crystal & space group & system & method & calculated energy gap [eV] & expt. \\
\hline
Ge1 Mg1 O2 & P4/nmm & - & HSE03 & 1.87 & - \\
O6 Sn1 Sr2 Zr1 & I4/m & (100) biaxial strain, ε = +1.5% & HSE06@PBE & 5.83 & - \\
pyrite-type RuS2 & Pa-3 & - & hybrid DFT (HSE06) & 1.57 & band gap = 1.22 eV (single crystal, optical absorption) \\
ordered Hf$_{0.5}$Zr$_{0.5}$S$_2$ & P$\bar{4}$m2 & - & HSE06@PBE & 1.66 & - \\
Al3 Ga1 O8 Zn2 & R$\bar{3}$m & - & PBE0@PBE & 6.24 & - \\
Mg2 O3 Zn1 & I4/mmm & (001) biaxial strain, ε = -0.8% & optB88-vdW & 2.49 & - \\
C4 Hf1 Si2 Ti1 & P3m1 & (0001) biaxial strain, ε = +3% & DFT (PBE) & 1.13 & - \\
cubic SrHfO$_3$ & Pm$\bar{3}$m & uniaxial [110] strain of +1.6% & GW (G0W0@PBEsol) & 5.38 & unstrained SrHfO3 (cubic perovskite, Pm-3m): band gap = 6.1 eV \\